r²SCAN+rVV10 run on rhombohedral LaCl (R-3m, rhombohedral) finished: modulus of elasticity in shear = 12 GPa, elastic modulus = 32 GPa
r²SCAN+U run on orthorhombic CoO2H (Pmn21, orthorhombic), no spin finished: modulus of elasticity in shear = 154 GPa, elastic modulus = 378 GPa
r²SCAN run on WRh6Pt2Zn (P4/mmm) finished: modulus of elasticity in shear = 119 GPa, elastic modulus = 310 GPa
GGA-PBE run on Gd3Re2B10 (P2/m) finished: modulus of elasticity in shear = 173 GPa, elastic modulus = 405 GPa
r²SCAN+rVV10 run on trigonal NiK2C2 (P-3m1, trigonal) finished: modulus of elasticity in shear = 18 GPa, elastic modulus = 48 GPa
r²SCAN run on hexagonal Nb4CP3 (P63/mmc, hexagonal) finished: modulus of elasticity in shear = 139 GPa, elastic modulus = 341 GPa
r²SCAN+rVV10 run on orthorhombic NbAgCs2Se4 (Fddd, orthorhombic) finished: modulus of elasticity in shear = 7 GPa, elastic modulus = 18 GPa
r²SCAN run on tetragonal Zn5Au4Ir (P4/mmm, tetragonal) finished: modulus of elasticity in shear = 34 GPa, elastic modulus = 94 GPa
r²SCAN+rVV10 run on tetragonal MoTi2Li2OF14 (I41/a, tetragonal) finished: modulus of elasticity in shear = 19 GPa, elastic modulus = 48 GPa
r²SCAN+rVV10 run on trigonal HgTlCl3 (P3121, trigonal) finished: modulus of elasticity in shear = 6 GPa, elastic modulus = 15 GPa
r²SCAN run on tetragonal FeRh2Si (I4/mmm, tetragonal) finished: modulus of elasticity in shear = 77 GPa, elastic modulus = 208 GPa
r²SCAN run on alpha-SrSi2 finished: modulus of elasticity in shear = 35 GPa, elastic modulus = 89 GPa
GGA-PBE run on tetragonal GaMnPt2 finished: modulus of elasticity in shear = 58.7 GPa, elastic modulus = 159 GPa
r²SCAN run on V5C4 (I4/m) finished: modulus of elasticity in shear = 167 GPa, elastic modulus = 408 GPa
GGA-PBE run on TbPd4In3 (P4/mmm) finished: modulus of elasticity in shear = 31 GPa, elastic modulus = 85 GPa
r²SCAN+U run on orthorhombic CoK3O4 (Pnma, orthorhombic) finished: modulus of elasticity in shear = 14 GPa, elastic modulus = 38 GPa
r²SCAN+rVV10 run on orthorhombic NaGeBr3 (Cmcm, orthorhombic) finished: modulus of elasticity in shear = 10 GPa, elastic modulus = 28 GPa
r²SCAN run on hexagonal CuV3Ta2 (P63/mmc, hexagonal) finished: modulus of elasticity in shear = 78 GPa, elastic modulus = 207 GPa
r²SCAN run on orthorhombic TiNaO2F (Pnma, orthorhombic) finished: modulus of elasticity in shear = 75.8 GPa, elastic modulus = 187 GPa
r²SCAN+rVV10 run on trigonal MoSi3N4F4 (P-3, trigonal) finished: modulus of elasticity in shear = 37 GPa, elastic modulus = 93 GPa
r²SCAN run on hexagonal NbPdS2 (P63/mmc, hexagonal) finished: modulus of elasticity in shear = 46 GPa, elastic modulus = 123 GPa
r²SCAN run on cubic ZnEu (Pm-3m, cubic) finished: modulus of elasticity in shear = 26.6 GPa, elastic modulus = 65 GPa
r²SCAN+rVV10 run on tetragonal InTlP2 (P-421m, tetragonal) finished: modulus of elasticity in shear = 12 GPa, elastic modulus = 32.4 GPa
r²SCAN run on orthorhombic Cu2Gd (Imma, orthorhombic) finished: modulus of elasticity in shear = 21 GPa, elastic modulus = 58 GPa
r²SCAN run on orthorhombic La2SiN3H (Immm, orthorhombic) finished: modulus of elasticity in shear = 95 GPa, elastic modulus = 239 GPa
r²SCAN run on delafossite CuBO2 finished: modulus of elasticity in shear = 83 GPa, elastic modulus = 226 GPa
r²SCAN run on orthorhombic Co3VB6 (Amm2, orthorhombic) finished: modulus of elasticity in shear = 150 GPa, elastic modulus = 385 GPa
r²SCAN run on Cu3Au-type Ir3Hf finished: modulus of elasticity in shear = 168 GPa, elastic modulus = 425 GPa
GGA-PBE run on YHg2 (P6/mmm) finished: modulus of elasticity in shear = 29 GPa, elastic modulus = 76 GPa
r²SCAN run on ScPtCd (Cmcm) finished: modulus of elasticity in shear = 38.3 GPa, elastic modulus = 103 GPa
r²SCAN run on hexagonal ordered Ba0.5Ca0.5Cu4 (P6/mmm, hexagonal) finished: modulus of elasticity in shear = 21.5 GPa, elastic modulus = 56.9 GPa
r²SCAN+U run on γ-Fe2SiO4 (Fd-3m) finished: modulus of elasticity in shear = 66 GPa, elastic modulus = 178 GPa; vs measured: shear modulus 73.6 GPa (ultrasonic interferometry); Fe2SiO4 (Pnma): Young's modulus 141 GPa (296 K, from the bulk modulus and Poisson's ratio measured by Chung)